tetragonal scheelite BVO (I4_1/a), chromium dopant on a vanadium site (Cr_V), sublattice concentration 1/4
functional: vdW-DF-cx
calculated largest spacing between adjacent energy levels near the Fermi level: 1.333 eV
calculated energy of the lowest unoccupied state relative to the highest occupied state: 0.000 eV

La2YSc (R3m), (11-20) surface, 3.5 Å film
functional: BLYP
remark: doubtful: it includes the strain energy of another functional's geometry
surface energy γ: 0.9 J m⁻²

AgSbS2 (silver antimony sulfide) (P2/c)
functional: HSEsol
calculated lowest direct bandgap: 1.308 eV
experiment: AgSbS2 (miargyrite, monoclinic, Cc): band gap = 1.72 eV (powder, diffuse reflectance spectroscopy)

CuTi2V2 (Fmmm)
functional: r2SCAN meta-GGA
cell parameter a: 4.308 angstrom
lattice parameter b: 4.304 angstrom
c lattice constant: 15.47 angstrom
ρ: 6.046 g cm⁻³
⟨dNN⟩: 2.623 angstrom
mean bond length at the Cu site for 8-fold coordination: 2.680 angstrom

MnOsTa2 (P4/mmm)
functional: r2SCAN meta-GGA
net spin moment: 0.0 μB per atom

Co2CrFe (C2/m)
functional: MEAM (force field)
polycrystalline transverse sound velocity: 2.761 km/s
Debye temperature from elastic constants: 411.6 K

BaNi2Si (11-20) (R-3m), 12.0 Å thick layer
functional: r2SCAN+rVV10
workfunction: 2.8 eV

CuKS (P6_3/mmc), neutral vacancy on the potassium sublattice (V_K), 24 atoms per supercell, pure elements as reference
functional: PET-OMat-S (machine-learned potential)
defect formation enthalpy ΔHf: 1.4 eV